Computed values

Compound, Space group, System, Method, Result, observed
K2 Te1, Fm-3m, uniaxial strain ε = -1% along [001], r²SCAN, ρ_calc 2.503 g cm⁻³; average nearest-neighbor distance ⟨dNN⟩ 3.539 Å; minimum first-shell coordination distance d_min of K 3.539 Å; longest K bond length in the first coordination shell 3.539 Å; mean transverse strain ε_trans 0.281 %, unstrained K2 Te1 (Fm-3m): density = 2.5 g/cm³
F1 H3 Na4, Pm-3m, -, PBE, volume 13.8 Å^3/atom, -
fluorite-type SrCl2, Fm-3m, -, PBEsol, unit-cell parameter a 6.902 Å; ρ_calc 3.203 g cm⁻³; average nearest-neighbor distance ⟨dNN⟩ 2.989 Å; minimum first-shell coordination distance d_min of Cl 2.989 Å; longest Cl bond length in the first coordination shell 2.989 Å, "a = 6.98 Å (C1 (fluorite or antifluorite type)), density = 3.052 g/cm³ (fluorite, 300 K, X-ray density)"
zinc-blende ZnTe, -, (001)-plane biaxial strain: -2.4%, PBEsol, harmonic mean of the directional hole effective masses 0.185 m0; G_VRH 23.94 GPa; Hill Young's modulus EH 63.05 GPa; strain energy 8.290 meV per atom; Poisson's ratio from the Hill-averaged bulk and shear moduli 0.317, "unstrained ZnTe (F-43m): hole mass = 0.6 m_e (300 K), shear modulus = 23.5 GPa, Poisson's ratio = 0.3 (isotropic average of measured elastic constants); unstrained ZnTe (zincblende, F-43m): Young's modulus = 64 GPa (isotropic polycrystal average)"